Computed values

* cubic InN [F-43m]: DFT (PBE) crystal density 6.629 g/cm³, average distance from each atom to its closest neighbor 2.188 Å, length of lattice vector a 5.054 Å, smallest separation between any indium atom and another atom 2.188 Å; vs lab value: density = 6.97 g/cm³ (cubic, X-ray), a = 4.98 Å (3C, 298 K)
* CuInO2 [R3m]: DFT (PBE) crystal density 6.103 g/cm³, average distance from each atom to its closest neighbor 2.080 Å, length of lattice vector a 3.481 Å, unit-cell parameter c 16.36 Å, mean bond length between the In site and its 4 nearest neighbours 2.137 Å
* tetragonal Mn2FePt9 [P4/mmm]: DFT (PBE) crystal density 17.68 g/cm³, average distance from each atom to its closest neighbor 2.759 Å, length of lattice vector a 3.918 Å, unit-cell parameter c 11.75 Å, mean bond length between the Pt site and its 12 nearest neighbours 2.770 Å
* TiZr2NbSi4 [Pmm2]: DFT (PBE) crystal density 5.416 g/cm³, average distance from each atom to its closest neighbor 2.642 Å, length of lattice vector a 3.759 Å, lattice constant b 7.612 Å, unit-cell parameter c 4.667 Å, mean bond length between the Nb site and its 12 nearest neighbours 2.853 Å
* orthorhombic CaSO4 [Pmn21]: DFT (PBE) crystal density 2.765 g/cm³, average distance from each atom to its closest neighbor 1.625 Å, length of lattice vector a 6.848 Å, lattice constant b 4.894 Å, unit-cell parameter c 4.878 Å, mean bond length between the Ca site and its 6 nearest neighbours 2.426 Å; vs lab value: CaSO4 (orthorhombic, Cmcm): density = 2.96 g/cm³ (298 K)
* PtSn4 [Ccce]: DFT (PBEsol) crystal density 9.475 g/cm³, average distance from each atom to its closest neighbor 2.791 Å, length of lattice vector a 6.429 Å, lattice constant b 11.43 Å, unit-cell parameter c 6.390 Å, mean bond length between the Pt site and its 8 nearest neighbours 2.791 Å; vs lab value: a = 6.426, b = 11.381, c = 6.397 Å (diffraction, on the paper's own axes)
* 2H-SiC [P63mc]: DFT (PBE) crystal density 3.170 g/cm³, average distance from each atom to its closest neighbor 1.893 Å, length of lattice vector a 3.092 Å, unit-cell parameter c 5.074 Å, smallest separation between any silicon atom and another atom 1.893 Å; vs lab value: density = 3.2 g/cm³ (2H wurtzite, single crystal, X-ray density, X-ray diffraction), a = 3.079, c = 5.053 Å (2H wurtzite, single crystal, X-ray diffraction)
* tetragonal K2LiFeH6 [P4/mmm]: DFT (PBE) crystal density 2.055 g/cm³, average distance from each atom to its closest neighbor 1.947 Å, length of lattice vector a 3.682 Å, unit-cell parameter c 8.764 Å, mean bond length between the Li site and its 4 nearest neighbours 1.841 Å
* hexagonal Rb3Ag3Bi2 [P-6m2]: r2SCAN meta-GGA crystal density 5.774 g/cm³, average distance from each atom to its closest neighbor 3.172 Å, length of lattice vector a 5.617 Å, unit-cell parameter c 10.51 Å, first-shell ⟨d⟩ at the Rb site 3.627 Å
* Cu3Au-type Pt3Mn: DFT (PBE) crystal density 17.56 g/cm³, average distance from each atom to its closest neighbor 2.776 Å, length of lattice vector a 3.926 Å, mean bond length between the Mn site and its 12 nearest neighbours 2.776 Å; vs lab value: a = 3.9 Å (cP4)
* B3 AlP: DFT (PBE) crystal density 2.304 g/cm³, average distance from each atom to its closest neighbor 2.385 Å, length of lattice vector a 5.508 Å, mean bond length between the Al site and its 4 nearest neighbours 2.385 Å; vs lab value: density = 2.401 g/cm³ (zincblende), a = 5.43 Å (zincblende (B3))
* BaZrS3 [P63/mmc]: DFT (PBE) crystal density 4.171 g/cm³, average distance from each atom to its closest neighbor 2.742 Å, length of lattice vector a 6.910 Å, unit-cell parameter c 6.254 Å, mean bond length between the S site and its 2 nearest neighbours 2.564 Å
* orthorhombic SnHfO4 [Cmmm]: DFT (PBEsol) crystal density 8.122 g/cm³, average distance from each atom to its closest neighbor 2.073 Å, length of lattice vector a 6.774 Å, lattice constant b 6.825 Å, unit-cell parameter c 3.195 Å, mean bond length between the Hf site and its 6 nearest neighbours 2.072 Å
* ReO3-type WO3, (110) biaxial strain, ε = -0.75%: DFT (PBEsol) crystal density 7.074 g/cm³, average distance from each atom to its closest neighbor 1.893 Å, shortest W nearest-neighbour distance 1.886 Å, distance from W to its farthest first-shell neighbor 1.899 Å, lattice strain perpendicular to the (110) planes 0.585 %; vs lab value: unstrained WO3 (P21/c): density = 7.16 g/cm³ (crystalline, approximate)
* trigonal In2B4NSb5 [P3m1]: DFT (PBEsol) crystal density 6.268 g/cm³, average distance from each atom to its closest neighbor 2.239 Å, length of lattice vector a 3.338 Å, unit-cell parameter c 24.59 Å, first-shell ⟨d⟩ at the B site 2.105 Å
* orthorhombic PdSe2 [Pbca]: rev-vdW-DF2 crystal density 7.273 g/cm³, average distance from each atom to its closest neighbor 2.509 Å, length of lattice vector a 6.201 Å, lattice constant b 6.222 Å, unit-cell parameter c 6.257 Å, mean bond length between the Se site and its 3 nearest neighbours 2.554 Å; vs lab value: density = 6.77 g/cm³ (distorted pyrite-type orthorhombic), a = 5.72, b = 5.8, c = 7.67 Å (diffraction, on the paper's own axes)
* hexagonal HfVN2 [P-6m2]: DFT (PBE) crystal density 10.39 g/cm³, average distance from each atom to its closest neighbor 2.152 Å, length of lattice vector a 2.976 Å, unit-cell parameter c 5.367 Å, mean bond length between the V site and its 6 nearest neighbours 2.123 Å
* monoclinic Bi4PO4I [C2/m]: r2SCAN meta-GGA crystal density 8.733 g/cm³, average distance from each atom to its closest neighbor 2.402 Å, length of lattice vector a 12.87 Å, lattice constant b 3.879 Å, unit-cell parameter c 8.310 Å, lattice parameter β (conventional cell) 104.1 deg
* orthorhombic FeRhPdNi [Pmmm]: DFT (PBEsol) crystal density 10.62 g/cm³, average distance from each atom to its closest neighbor 2.579 Å, length of lattice vector a 3.571 Å, lattice constant b 3.721 Å, unit-cell parameter c 3.810 Å, mean bond length between the Rh site and its 12 nearest neighbours 2.618 Å
* rhombohedral PbSiO3 [R32]: DFT (PBE) (remark: doubtful) crystal density 7.791 g/cm³; vs lab value: PbSiO3 (phase not stated): density = 6.49 g/cm³ (298 K)
* monoclinic TiSnS4 [P2/m]: PBE+D3(BJ) crystal density 3.981 g/cm³, average distance from each atom to its closest neighbor 2.467 Å, length of lattice vector a 5.588 Å, lattice constant b 3.524 Å, unit-cell parameter c 6.246 Å, lattice parameter β (conventional cell) 91.21 deg
* NbP [P-6m2]: DFT (PBE) crystal density 6.424 g/cm³, average distance from each atom to its closest neighbor 2.545 Å, length of lattice vector a 3.329 Å, unit-cell parameter c 3.337 Å, mean bond length between the Nb site and its 6 nearest neighbours 2.545 Å; vs lab value: NbP (tetragonal, I41md): density = 6.5 g/cm³ (298 K)
* orthorhombic BaCaHf2O6 [Pmm2]: DFT (PBEsol) crystal density 7.501 g/cm³, average distance from each atom to its closest neighbor 2.147 Å, length of lattice vector a 4.098 Å, lattice constant b 5.801 Å, unit-cell parameter c 5.870 Å, mean bond length between the Hf site and its 6 nearest neighbours 2.063 Å
* orthorhombic Mg3PAs [Cmme]: DFT (PBE) crystal density 2.597 g/cm³, average distance from each atom to its closest neighbor 2.624 Å, length of lattice vector a 8.528 Å, lattice constant b 8.769 Å, unit-cell parameter c 6.115 Å, first-shell ⟨d⟩ at the Mg site 2.752 Å
* hexagonal RbAu5 [P6/mmm]: r2SCAN meta-GGA crystal density 13.44 g/cm³, average distance from each atom to its closest neighbor 2.895 Å, length of lattice vector a 5.850 Å, mean bond length between the Rb site and its 18 nearest neighbours 3.579 Å; vs lab value: a = 5.76, c = 4.448 Å (diffraction)
* trigonal Hf4Ti2CN5 [P-3m1]: r2SCAN meta-GGA crystal density 11.16 g/cm³, average distance from each atom to its closest neighbor 2.210 Å, length of lattice vector a 3.093 Å, unit-cell parameter c 16.01 Å, mean bond length between the Ti site and its 6 nearest neighbours 2.190 Å
* bcc Ag: DFT (PBEsol) crystal density 10.70 g/cm³, average distance from each atom to its closest neighbor 2.792 Å, length of lattice vector a 3.223 Å, mean bond length between the Ag site and its 8 nearest neighbours 2.792 Å; vs lab value: Ag (Fm-3m): density = 10.5 g/cm³ (pure)
* SnCdSe2 [P3m1]: DFT (PBE) crystal density 4.753 g/cm³, average distance from each atom to its closest neighbor 2.741 Å, length of lattice vector a 4.351 Å, unit-cell parameter c 8.291 Å, mean bond length between the Sn site and its 4 nearest neighbours 2.963 Å
* orthorhombic NiCu [Pmma]: DFT (PBEsol) crystal density 9.381 g/cm³, average distance from each atom to its closest neighbor 2.462 Å
* tetragonal Pb2TiVO6 [P4/mmm]: DFT (PBE) crystal density 8.264 g/cm³, average distance from each atom to its closest neighbor 2.127 Å, length of lattice vector a 3.929 Å, unit-cell parameter c 7.931 Å, mean bond length between the V site and its 6 nearest neighbours 1.965 Å
* BaSiF6 [P2/m]: r2SCAN meta-GGA crystal density 4.225 g/cm³, average distance from each atom to its closest neighbor 1.985 Å, length of lattice vector a 4.622 Å, lattice constant b 3.454 Å, unit-cell parameter c 7.001 Å, lattice parameter β (conventional cell) 100.8 deg; vs lab value: BaSiF6 (rhombohedral, R-3m): density = 4.29 g/cm³
* Hf2WSiO8 [Pm]: DFT (PBEsol) crystal density 8.818 g/cm³, average distance from each atom to its closest neighbor 1.924 Å, length of lattice vector a 4.691 Å, lattice constant b 2.983 Å, unit-cell parameter c 9.378 Å, lattice parameter β (conventional cell) 90.02 deg